PBEsol gives ZnSiO3 (R32) (-2% uniaxial strain along [0001]) a V/N of 8.8 Å³ per atom. As measured, unstrained ZnSiO3 (C2/c) has a volume of 11.05 Å³/atom (diffraction).
PBE gives Ni9Ga3C (P4/mmm) (+1.5% biaxial strain in the (001) plane) an a-axis lattice constant of 3.778 Å, a unit-cell edge length c of 10.39 Å, a calculated density of 8.388 g/cm^3, a mean nearest-neighbour distance of 2.250 Å, a minimum first-shell distance around Ni of 1.843 Å and a maximum distance from Ni to its first-shell neighbors of 2.672 Å.
r2SCAN gives InGaO3 (R3c) (+1.5% uniaxial strain along [0001]) an energy relative to the unstrained structure of 1.603 meV atom⁻¹ and a uniaxial stress σ (positive in tension) of 3.122 GPa.
LDA gives barium selenate (BaSeO4) (F-43m) (on the lattice of BaSO4) a calculated Eg^dir of 3.498 eV.
PBEsol gives B2 NbRu a D(E) averaged from about 0.2 eV below to about 0.2 eV above EF of 1.532 states/eV per atom and a mean Fermi speed of 3.448 10⁵ m/s.
LDA predicts that BiSbSTe2 (R3m) (+1% biaxial strain in the (0001) plane) (remark: doubtful: the gap is so narrow that the bands may be inverted) has a harmonic mean of the directional hole effective masses of 0.053 m0.
r2SCAN gives rock-salt silicon carbide (Fm-3m) a D(E) averaged from about 0.2 eV below to about 0.2 eV above EF of 0.134 states/eV per atom.
PBEsol predicts that stannite-type CZTSe (-0.75% biaxial strain in the (100) plane) has a unit-cell edge length c of 11.24 Å, a calculated density of 5.762 g/cm^3, a mean nearest-neighbour distance of 2.415 Å, a minimum first-shell distance around Sn of 2.588 Å, a maximum distance from Sn to its first-shell neighbors of 2.588 Å and a lattice strain perpendicular to the (100) planes of 0.974 %. Experiment gives unstrained Cu2ZnSnSe4 (stannite, I-42m) a = 5.681, c = 11.34 Å (300 K) and a density of 5.67 g/cm³ (298 K).
r2SCAN predicts that InGa3As2Sb2 (Cmm2) (+1% biaxial strain in the (001) plane) has a calculated electronic band gap of 0.00 eV.
PET-MAD-S 1.6+D3(BJ) (machine-learned potential) predicts that HfSnO4 (Cmmm) (+2.4% uniaxial strain along [001]) has a V/N of 12.3 Å³ per atom.
PBE predicts that SrFeGe (Cmcm) has a V/N of 24.3 Å³ per atom.
PBE+U predicts that Pb4CrBi3O13 (R3m) has a ΔEf of -1.54 eV per atom.
PBE gives Li2TiO3 (Immm) (+1.12% shear strain between [001] and [100]) a calculated electronic band gap of 2.16 eV.
PBE+D3 predicts that CuAu-ordered In0.5Ga0.5Sb (-3% biaxial strain in the (110) plane) has a V/N of 31.7 Å³ per atom.
r2SCAN gives Sr2PbZrO6 (Fm-3m) (at 2.5 GPa) a V/N of 14.5 Å³ per atom.
HSE06@PBE gives InBr (Cmcm) a calculated electronic band gap of 1.52 eV. As measured, it has a band gap of 2.13 eV (single crystal, 2 K, wavelength-modulated absorption).
PBEsol predicts that cesium hexafluorogermanate (Cs2GeF6) (Fm-3m) (remark: without LO-TO splitting) has a highest optical phonon frequency at Γ of 573 cm-1. Experimentally, it has a highest zone-centre phonon of 614 cm⁻¹ (powder, Raman).
rev-vdW-DF2 predicts that HgPNI2 (Amm2) (at 4 GPa) has a harmonic mean of the directional hole effective masses of 0.653 m0.
PBEsol predicts that Au2AgSn (P-6m2) has a ΔEf of 0.00 eV per atom.
SevenNet-l3i5 (machine-learned potential) gives Sr2RuPbO6 (P4/mmm) a bulk modulus B of 122 GPa.
LDA gives wurtzite aluminum phosphide (remark: without LO-TO splitting) a highest optical phonon frequency at Γ of 440 cm-1.
PBE+D3(BJ) gives LaAl2 (Cmmm) a V/N of 22.9 Å³ per atom.
PET-MAD-S 1.6+D3(BJ) (machine-learned potential) gives MoSTe (R3m) (-1.6% biaxial strain in the (0001) plane) a V/N of 20.5 Å³ per atom.
r2SCANh predicts that lanthanum copper oxyselenide (LaCuOSe) (P4/nmm) has a calculated electronic band gap of 2.67 eV. In experiments on it, the band gap is 2.8 eV (ZrCuSiAs type).